Simulation summary

r²SCAN predicts that trigonal Ir3 Si2 (P-3m1, no. 164) has a volumetric mass density of 14.90 g/cm^3, a crystal binding energy relative to isolated atoms of 6.82 eV/atom and a DOS at E_F of 0.20 per eV per atom. Experiment gives Ir3 Si2 (hexagonal, P63/mmc) a density of 15.22 g/cm³.
r²SCAN+U predicts that Sr2MnFeO6 (Fm-3m) has a volumetric mass density of 5.57 g/cm^3, an energy relative to the most stable decomposition products of 26 meV/atom and a DOS at E_F of 0.31 per eV per atom.
PBEsol gives HfMnFe (Imma) a max. atomic moment of 1.42 μB, a saturation magnetisation μ_0M_s of 0.61 T, a magnitude of the spin polarisation of the Fermi-level density of states of 14 % and an energetic preference for ferromagnetism over the lowest-lying alternative ordering of 33 meV per magnetic atom.
r²SCAN predicts that cubic Co3 Sn4 Ta4 (P-43m, no. 215) (no spin) has a volumetric mass density of 11.34 g/cm^3, a crystal binding energy relative to isolated atoms of 5.43 eV/atom and a DOS at E_F of 0.29 per eV per atom.
r²SCAN+U gives double perovskite Ba2MnWO6 (Fm-3m) a donor d-state share of the VB top or acceptor d-state share of the CB bottom (whichever is smaller) of 55 %.
r²SCAN predicts that hexagonal Be3 Sc2 Zn1 (P6_3/mmc, no. 194) has a B_0 of 94 GPa.
r²SCAN+U predicts that monoclinic Cr1 F4 Rb2 (P2_1/c, no. 14) has a mean atomic volume of 19 Å³/atom.
r²SCAN predicts that cubic cesium hexafluorozirconate (Cs2ZrF6) (Fm-3m, no. 225) has a net magnetic moment μ of 0.0 Bohr magnetons per atom.
r²SCAN predicts that monoclinic Mo1 P5 (P2_1/m, no. 11) has a mean atomic volume of 18 Å³/atom.
r²SCAN+rVV10 predicts that rhombohedral As1 Be4 Zr3 (R-3m, no. 166) has a net magnetic moment μ of 0.0 Bohr magnetons per atom.
r²SCAN gives YCo3C (Pm-3m) a net magnetic moment μ of 0.7 Bohr magnetons per atom.
r²SCAN gives rhombohedral potassium bromate (KBrO3) (R3m, no. 160) a mean atomic volume of 17 Å³/atom. As measured, it has a volume of 16.95 Å³/atom (diffraction).